Compound, Space group, Case, expt., Functional, Remark, Result
IrPt2NiGe2 (iridium platinum nickel germanide), No. 115, -, -, WC, doubtful: it includes the strain energy of another functional's geometry, energy of formation -0.29 eV per atom
Li2PdAu intermetallic, No. 225, -, -, rVV10, -, calculated band gap 0.00 eV
Cl2PSbSn2, -, "2D form, same cell size and shape as Sn2AsPCl2", -, r2SCAN+SOC, -, hole mass (harmonic mean over directions) 0.157 m_e
vacancy-ordered double perovskite Cl6Cs2Sn, -, "biaxial ε∥ = +2%, (001) plane", unstrained Cl6Cs2Sn (Fm-3m): optical gap 4.66 eV (diffuse reflectance), PBE0@PBE, -, calculated smallest direct gap 4.719 eV
Zn2Ge (zinc germanide), No. 225, -, -, DFT-PBEsol, -, volume 17.5 Å³ per atom
Sn3Si, P-4m2, -1.5% biaxial strain in the (100) plane, -, DFT-PBE, -, calculated band gap 0.00 eV
Mo4STe7, No. 8, -, -, vdW-DF-cx, -, hole mass (harmonic mean over directions) 2.759 m_e
SrRu2As2 (strontium ruthenium arsenide), No. 139, "ε_[100] = -1%, uniaxial", -, DFT-PBEsol, without LO-TO splitting, top optical phonon 285 cm⁻¹
6H-SiC, P63mc, -, "volume 10.36 Å³/atom (6-layer polytype, diffraction)", DFT-r2SCAN, -, volume 10.3 Å³ per atom
AlAsO4, No. 82, -, -, vdW-DF-C09, -, elastic constant C33 44.93 GPa; elastic constant C44 16.58 GPa; Poisson's ratio (Hill average) 0.283; longitudinal speed of sound in a polycrystal 3.696 km/s; transverse speed of sound in a polycrystal 2.034 km/s; elastic Debye temperature 274.6 K
InGa3As2Sb2, R3m, -, -, PET-MAD-S 1.6 (machine-learned potential), -, volume 27.3 Å³ per atom
CuAu-ordered Ga2PAs, P-4m2, "+1% biaxial strain in the (001) plane, other dimensions held", "unstrained GaP0.5As0.5 (alloy, F-43m): band gap 2.05 eV", GW (G₀W₀@PBE), -, calculated band gap 1.11 eV
Hf5TaC4 (hafnium tantalum carbide), No. 164, same cell size and shape as Hf5VC4, -, DFT-PBEsol, -, mean distance to the nearest neighbour 2.201 Å; mean distance from the Ta site to its 6 nearest neighbours 2.248 Å
Al3AsGa2N4, No. 44, -, -, MACE-MPA-0 (machine-learned potential), -, volume 13.1 Å³ per atom
Li3Cr2NiO6 (lithium chromium nickel oxide), No. 12, -, -, PBE+U, -, net moment 0.58 μB per atom
MgSnZn2O4 (magnesium tin zinc oxide), No. 111, "ε_[001] = +1.6%, uniaxial", -, PBE+D3, doubtful, hole mass (harmonic mean over directions) 1.702 m_e
CNaO3Rb, No. 156, "ε_[0001] = -1%, uniaxial", -, DFT-PBEsol, -, mean transverse strain 0.169 %
AsO8PPb3, No. 160, under 2 GPa, -, DFT (LDA), -, mean electron mass 0.58 electron masses
PbCdSe2 (lead cadmium selenide), No. 166, -, -, DFT-PBE, -, energy of formation -0.52 eV per atom
Br6Cs2LiSb, No. 38, [001]–[100] shear strain: +2.25%, -, DFT-PBEsol, -, calculated smallest direct gap 0.425 eV
CdHgSeTe, No. 156, -, -, DFT-r2SCAN, -, volume 32.3 Å³ per atom
ScGaAlN3 (scandium gallium aluminum nitride), No. 107, "biaxial ε∥ = -1%, (001) plane", -, DFT-PBE, -, hole mass (harmonic mean over directions) 0.317 m_e
Eu2CoAg intermetallic, No. 123, -, -, PET-OMat-S (machine-learned potential), -, elastic constant C44 21.27 GPa; Poisson's ratio (Hill average) 0.299; longitudinal speed of sound in a polycrystal 2.813 km/s; transverse speed of sound in a polycrystal 1.505 km/s; elastic Debye temperature 173.1 K
Al2TaNbO8 (aluminum tantalum niobium oxide), No. 8, "biaxial ε∥ = +3.6%, (001) plane", -, HSE06@PBE, -, calculated band gap 5.59 eV
ClFNa2, No. 166, -, -, DFT-r2SCAN, -, mean electronic relative permittivity 2.190
IrO2, P42/mnm, +1.5% biaxial strain in the (001) plane, -, vdW-DF-C09, -, lowest optical phonon at the zone centre (negative if imaginary) 162.8 cm⁻¹
SnSb2Te4, -, sheet, -, DFT (LDA), -, hole mass (harmonic mean over directions) 0.144 m_e
HfSSe, No. 11, "ε_[001] = +1.6%, uniaxial", -, PBE+D3(BJ), without LO-TO splitting, top optical phonon 308 cm⁻¹
MnFeAl2 intermetallic, No. 123, "ε_[100] = -0.5%, uniaxial", "unstrained MnFeAl2 (alloy, Pm-3m): saturation moment per atom 0.44 μB (2 K, SQUID)", optB86b-vdW, -, net moment 0.61 μB per atom
MoW2S6 (molybdenum tungsten sulfide), -, 2D form, -, Stillinger-Weber (force field), -, mean in-plane Young's modulus of the sheet 114.3 N/m
Ni4AgCoSn2 intermetallic, No. 160, -, -, PET-OMat-S (machine-learned potential), -, volume 14.0 Å³ per atom
Ag5CuSn2 intermetallic, No. 6, -, -, MACE-MPA-0 (machine-learned potential), -, volume 18.6 Å³ per atom